When Hf2SnVSe8 [P3m1] is calculated with HSE, the highest spin magnetic moment among all atomic sites is 1.363 μ_B.
When the barium cobalt fluoride BaCo2F6 [No. 162] (+0.8% uniaxial strain along [11-20]) is calculated with GGA-PBEsol, the highest spin magnetic moment among all atomic sites is 2.627 μ_B, the E_strained − E_unstrained is 0.100 meV/atom and the axial stress under uniaxial loading (tensile positive) is 0.266 GPa.
We ran HSE on the praseodymium indium selenide PrInSe2 [No. 38] and found that its highest spin magnetic moment among all atomic sites is 1.927 μ_B.
We ran rVV10 on the hafnium vanadium platinum sulfide HfVPtS6 [No. 156] and found that its highest spin magnetic moment among all atomic sites is 1.177 μ_B.
We ran HSE on NaFeSe3 [R-3] and found that its highest spin magnetic moment among all atomic sites is 3.387 μ_B.
We ran r²SCAN+rVV10 on the palladium nickel fluoride PdNiF6 [No. 148] (+0.75% shear strain between [0001] and [11-20]) and found that its highest spin magnetic moment among all atomic sites is 1.701 μ_B, its E_strained − E_unstrained is 0.122 meV/atom and its shear stress τ is 0.462 GPa.
We ran HSE on CuGeF6 [No. 2] and found that its highest spin magnetic moment among all atomic sites is 0.856 μ_B.
We ran r²SCAN+D3(BJ)-ATM on VWSe3Te [No. 156] (on the lattice of NbWSe3Te) and found that its highest spin magnetic moment among all atomic sites is 1.113 μ_B.
We ran HSE on the sodium molybdenum bromide Na2MoBr6 [No. 148] (-1.5% uniaxial strain along [11-20]) and found that its highest spin magnetic moment among all atomic sites is 1.661 μ_B.
When Pb2Fe2OS2F2 [No. 139] (at 4 GPa) is calculated with HSE, the highest spin magnetic moment among all atomic sites is 3.466 μ_B.
When Ba2MnTeO6 [Fm-3m] (+1.5% biaxial strain in the (001) plane) is calculated with r²SCAN+rVV10 (remark: not the ground state), the highest spin magnetic moment among all atomic sites is 4.342 μ_B. When unstrained Ba2MnTeO6 (Fm-3m) is measured, the ordered moment is 4.34 μB (for Mn, 2.1 K, neutron powder diffraction).
We ran SOGGA11 on the barium strontium nickel oxide BaSr2NiO4 [No. 15] (at 5 GPa) and found that its highest spin magnetic moment among all atomic sites is 1.274 μ_B.
We ran PBEsol+SOC on hexagonal Gd2O3 [P-3m1] (-3.6% biaxial strain in the (10-10) plane) and found that its highest spin magnetic moment among all atomic sites is 6.734 μ_B and its largest single-atom μ_orb (magnitude) is 0.016 μ_B.
When wolframite-type NiMoO4 [P2/c] is calculated with r²SCAN+rVV10 (remark: not the ground state), the highest spin magnetic moment among all atomic sites is 1.642 μ_B. Experiment gives NiMoO4 (C2/m) an ordered moment of 1.62 μB (for Ni, 1.5 K, neutron powder diffraction).
When the nickel tin fluoride NiSnF6 [No. 148] is calculated with LAK, the highest spin magnetic moment among all atomic sites is 1.806 μ_B.
When the sodium dysprosium sulfide NaDyS2 [No. 166] is calculated with r²SCAN+SOC, the highest spin magnetic moment among all atomic sites is 4.746 μ_B and the largest single-atom μ_orb (magnitude) is 0.709 μ_B.
We ran PBEsol+SOC on BaFeSeO6 [No. 149] (on the lattice of BaFeTeO6) (remark: doubtful) and found that its highest spin magnetic moment among all atomic sites is 1.783 μ_B.
When NaCuAsO4 [No. 82] is calculated with GGA-PBEsol, the highest spin magnetic moment among all atomic sites is 0.616 μ_B.
When the mercury rhodium fluoride HgRhF6 [No. 148] is calculated with HISS, the highest spin magnetic moment among all atomic sites is 0.722 μ_B.
We ran SCAN on Ba2ZrMnO6 [Fm-3m] (remark: not the ground state) and found that its highest spin magnetic moment among all atomic sites is 2.664 μ_B.
We ran HSE on the indium manganese zinc fluoride In2MnZnF6 [No. 225] (-1% biaxial strain in the (110) plane) and found that its highest spin magnetic moment among all atomic sites is 4.466 μ_B, its E_strained − E_unstrained is 0.964 meV/atom and its half-trace of the in-plane stress tensor (compression negative) is -1.051 GPa.
When Cs2MnCl4Br2 [No. 139] is calculated with HSE, the highest spin magnetic moment among all atomic sites is 3.340 μ_B.
When Cs2KMoBr3F3 [Fmm2] is calculated with GGA-PBEsol (remark: doubtful: two programs disagree under PBEsol), the highest spin magnetic moment among all atomic sites is 1.797 μ_B.
We ran OFR2 on M'-type GdTaO4 and found that its highest spin magnetic moment among all atomic sites is 6.649 μ_B.
We ran r²SCAN on GdOF [R-3m] and found that its highest spin magnetic moment among all atomic sites is 6.866 μ_B.
When ordered Cs1.5Rb0.5NiO2 [No. 38] is calculated with PBEsol+U, the highest spin magnetic moment among all atomic sites is 1.452 μ_B.
When alpha-O [No. 12] (at 1.5 GPa) is calculated with HSE06+D3, the highest spin magnetic moment among all atomic sites is 0.831 μ_B.
When the lithium manganese tin selenide Li2MnSnSe4 [No. 82] (-1.5% biaxial strain in the (001) plane) is calculated with BLYP, the highest spin magnetic moment among all atomic sites is 4.192 μ_B.
When the calcium cobalt oxide Ca2CoO3 [No. 164] (on the lattice of Ca2MnO3) is calculated with r²SCAN+rVV10, the highest spin magnetic moment among all atomic sites is 2.664 μ_B.
When the calcium vanadium oxide Ca5VO6 [No. 12] (-1% uniaxial strain along [010]) is calculated with r²SCANh (remark: not the ground state), the highest spin magnetic moment among all atomic sites is 2.451 μ_B, the E_strained − E_unstrained is 0.843 meV/atom and the axial stress under uniaxial loading (tensile positive) is -2.087 GPa.
We ran r²SCAN+SOC on the potassium rubidium chromium hydride KRbCrH5 [No. 47] (remark: not the ground state) and found that its highest spin magnetic moment among all atomic sites is 2.991 μ_B and its largest single-atom μ_orb (magnitude) is 0.013 μ_B.
We ran r²SCAN on the cesium neodymium sulfide CsNdS2 [No. 194] (+1.5% biaxial strain in the (0001) plane) and found that its highest spin magnetic moment among all atomic sites is 3.019 μ_B, its E_strained − E_unstrained is 3.594 meV/atom and its half-trace of the in-plane stress tensor (compression negative) is 1.210 GPa.